First-principles data

WC run on fcc copper finished: V/N = 11.2 Å³/atom [experimental value: volume = 11.60 Å³/atom (diffraction)]